DFT results

Calculations on libethenite-type zinc hydroxide phosphate with r²SCAN yield an average volume per atom of 11.1 A^3/atom. Experiment gives Zn2(PO4)(OH) (P-1) a volume of 10.82 Å³/atom (diffraction).
With r²SCAN, we obtain for Nb14RuPd (Cmmm) an average volume per atom of 17.5 A^3/atom.